{"compound": "CaCdSn2", "space_group": "P4/mmm", "method": "DFT-PBEsol", "remark": "doubtful", "mean magnitude of the group velocity on the Fermi surface [10⁵ m/s]": 7.058}
{"compound": "half-Heusler HfNiSi", "system": "+3% biaxial strain in the (001) plane, other dimensions held", "method": "DFT-PBEsol", "hole effective mass (harmonic mean over directions) [mₑ]": 0.580, "strain energy [meV/atom]": 31.80, "average in-plane stress (σ_xx + σ_yy)/2 (tensile > 0) [GPa]": 10.26}
{"compound": "orthorhombic GeF₂", "space_group": "Pnma", "method": "DFT-PBE", "remark": "doubtful: it relaxed to a cell whose proportions differ from the given one's by over 8%", "cell volume per atom [Å^3/atom]": 14.5, "experimental value": "GeF2 (P212121): volume 16.73 Å³/atom (diffraction)"}
{"compound": "Ge2MoCrTe6", "system": "sheet, -1% biaxial strain in its plane", "method": "DFT-PBE", "largest atomic spin magnetic moment [μ_B]": 3.125, "strain energy [meV/atom]": 1.915, "average in-plane stress (tensile positive) [N/m]": -0.650}
{"compound": "trigonal B₂AsSb", "space_group": "P3m1", "method": "SevenNet-0 (machine-learned potential)", "cell volume per atom [Å^3/atom]": 16.2}
{"compound": "trigonal ordered Ga₀.₅Al₀.₅As", "space_group": "P3m1", "system": "at 0.5 GPa", "method": "PBE+D3(BJ)", "hole effective mass (harmonic mean over directions) [mₑ]": 0.175}
{"compound": "CoAl7", "space_group": "P2/m", "system": "-1.5% biaxial strain in the (001) plane", "method": "DFT-PBEsol", "cell volume per atom [Å^3/atom]": 14.6}
{"compound": "rhombohedral ordered K₀.₅Li₀.₅TaO₃", "space_group": "R32", "system": "at 3 GPa", "method": "DFT-PBE", "theoretical band-gap energy [eV]": 2.58}
{"compound": "Cu2BrI", "space_group": "Pmc21", "method": "SevenNet-l3i5 (machine-learned potential)", "lowest zone-centre optic mode frequency (negative when imaginary) [1/cm]": 30.40}
{"compound": "monoclinic InS", "space_group": "C2/m", "method": "r²SCAN+D3(BJ)", "cell volume per atom [Å^3/atom]": 23.6, "experimental value": "InS (Pnnm): volume 23.29 Å³/atom (diffraction)"}
{"compound": "orthorhombic Au₂PdInSn₄", "space_group": "Pmn2₁", "system": "at 0.5 GPa", "method": "DFT-PBE", "near-Fermi-level density of states (DOS, window half-width ≈ 0.4 eV) [states/eV per atom]": 0.413}
{"compound": "tetragonal BaPbHf₂O₆", "space_group": "P4/mmm", "system": "+1.6% biaxial strain in the (001) plane", "method": "SevenNet-0 (machine-learned potential)", "strain energy [meV/atom]": 7.768, "average in-plane stress (σ_xx + σ_yy)/2 (tensile > 0) [GPa]": 5.153}
{"compound": "cubic RuSi₂", "space_group": "Fm-3m", "method": "AM05", "near-Fermi-level density of states (DOS, window half-width ≈ 0.2 eV) [states/eV per atom]": 0.763}
{"compound": "monoclinic Ge₂SiN₄", "space_group": "Cc", "system": "at 16 GPa", "method": "mBJ", "theoretical minimum direct energy gap [eV]": 4.432}
{"compound": "rhombohedral Fe₂PI", "space_group": "R-3m", "method": "MACE-MPA-0 (machine-learned potential)", "enthalpy of formation [eV atom⁻¹]": 0.03}
{"compound": "monoclinic ordered Ga₁.₅Al₀.₅O₃", "space_group": "Cm", "system": "+1.6% biaxial strain in the (001) plane", "method": "HSE06@PBE", "theoretical minimum direct energy gap [eV]": 4.351, "experimental value": "Ga1.5Al0.5O3 (alloy, monoclinic beta, C2/m): band gap 5.15 eV (film, XPS energy loss onset)"}